Calculated properties

We ran DFT-LDA on a neutral N vacancy in orthorhombic GaBNP (space group #26) (32-atom supercell) and found that its computed widest gap near the Fermi level is 0.523 eV and its computed gap between filled and empty levels is 0.000 eV.
When tetragonal Pd₃Se(110) (space group #82) (14.3 Å thick layer) is calculated with DFT (PBEsol), the computed band gap is 0.00 eV.
We ran HSE06@PBE on Mg3Zn4Cd2Se9 (space group Cm) and found that its computed band gap is 2.27 eV.
We ran rev-vdW-DF2 on Mg substituting for Al (site 3 of 3) in In2Ga2Al3N7 (space group Cm) (1 in 6) (remark: doubtful: the moment doesn't fit the electron count, so bands are partly filled on this k-mesh) and found that its net spin moment of the cell is 0.605 μB and its largest spin moment on one atom is 0.089 μB.
When a neutral Se vacancy in trigonal ordered In₀.₅Ga₀.₅Se₀.₂₅Te₀.₇₅ (space group #156) (32-atom supercell) is calculated with rVV10, the computed gap between filled and empty levels is 0.038 eV.
When monoclinic HgZn₂Te₃(010) (space group #9) (19.8 Å thick layer) is calculated with r2SCAN-L, the electron affinity is 4.04 eV.
We ran r2SCAN+D4 on rhombohedral ordered Cd₀.₈Zn₀.₂S₀.₈Se₀.₂(112̄0) (space group #160) (6.1 Å thick layer) and found that its electron affinity is 3.88 eV.
We ran HSE06 hybrid DFT on orthorhombic ordered RbAuSe₀.₅Te₀.₅(010) (space group #38) (10.5 Å thick layer) (remark: doubtful: the cells may differ in a second way, such as a distortion that only some of them made, so their differences needn't come from the stated change) and found that its computed smallest direct gap is 2.459 eV.
When monoclinic Nb₂WS₄Se₂ (space group #8) is calculated with r2SCAN+D3(BJ), the formation energy is -1.07 eV per atom.
When tetragonal Nb₈Pb (space group #139) is calculated with AM05, the density of states within about 0.4 eV of the Fermi level is 1.073 states/eV per atom.
We ran DFT (PBEsol) on the (100) surface of Pt5Cu4 (space group I4/mmm) (16.1 Å film) and found that its surface energy is 1.95 J/m².
When Sb substituting for Pb (site 2 of 3) in Pb4SeTe3 (space group Pmmm) (1 in 16) is calculated with r2SCAN meta-GGA, the lattice constant a is 4.547 Å, the lattice constant b is 6.449 Å, the lattice constant c is 9.097 Å, the mean distance from the doped site to its 6 nearest neighbours is 3.105 Å and the change in volume per atom is -0.700 %.
We ran PET-OMat-S (machine-learned potential) on tetragonal Hf₈Co₄Cu₃Rh (space group #139) and found that its transverse speed of sound in a polycrystal is 1.707 km/s and its elastic Debye temperature is 226.0 K.
When orthorhombic ordered CsMg₀.₅Zn₀.₅AgS₂ (space group #21) is calculated with HSE06 hybrid DFT, the computed band gap is 3.26 eV.
When a neutral As antisite on the Pd site (site 2 of 3) in tetragonal La₂Pd₄GaAs₃ (space group #115) (30 atoms per supercell, pure elements as reference) is calculated with r2SCAN meta-GGA, the formation energy is 1.72 eV.
When a (100) surface slab of LaZnGa₃ (~9 Å thick, outermost Ga replaced by In) is calculated with MVS (remark: doubtful), the density of states within about 0.2 eV of the Fermi level is 0.301 states/eV per atom.
We ran r2SCAN meta-GGA on Sr2CuO3 (space group Immm) and found that its lattice constant a is 3.510 Å, its lattice constant b is 3.927 Å, its lattice constant c is 12.60 Å, its density is 5.486 g/cm³, its mean distance to the nearest neighbour is 2.134 Å and its mean distance from Sr to its 7 nearest neighbours is 2.592 Å. Experiment gives Sr2CuO3 (Immm) a = 3.496 Å (X-ray powder diffraction, on the paper's own axes).
We ran HSE06 hybrid DFT on rhombohedral AuCoS₂(101̄0) (space group #166) (3.8 Å thick layer) and found that its computed band gap is 0.00 eV.
We ran r2SCAN meta-GGA on orthorhombic CaPb₂Te₃(010) (space group #71) (6.4 Å thick layer) and found that its ionization energy is 4.69 eV.
We ran MS2 on the (11-20) surface of GaAlPAs (space group P3m1) (5.9 Å film) (remark: doubtful: it includes the strain energy of another functional's geometry) and found that its surface energy is 0.84 J/m².
We ran r2SCAN+rVV10 on Mg substituting for Ti in D022 TiAl3 (space group I4/mmm) (11.1% Mg) and found that its density of states within about 0.4 eV of the Fermi level is 0.402 states/eV per atom.
When rhombohedral ZnAlAsSe(112̄0) (space group #160) (8.0 Å thick layer) is calculated with LAK (remark: doubtful: it includes the strain energy of another functional's geometry), the surface energy is 0.65 J/m².
When a neutral Ta vacancy in a sheet of TaPdNiTe₃ (36-atom supercell) is calculated with HSE03, the density of states within about 0.4 eV of the Fermi level is 0.410 states/eV per atom.
When tetragonal AgCu₂Al(110) (space group #99) (8.7 Å thick layer) is calculated with r2SCAN meta-GGA (remark: doubtful: the cells may differ in a second way, such as a distortion that only some of them made, so their differences needn't come from the stated change), the surface energy is 1.22 J/m².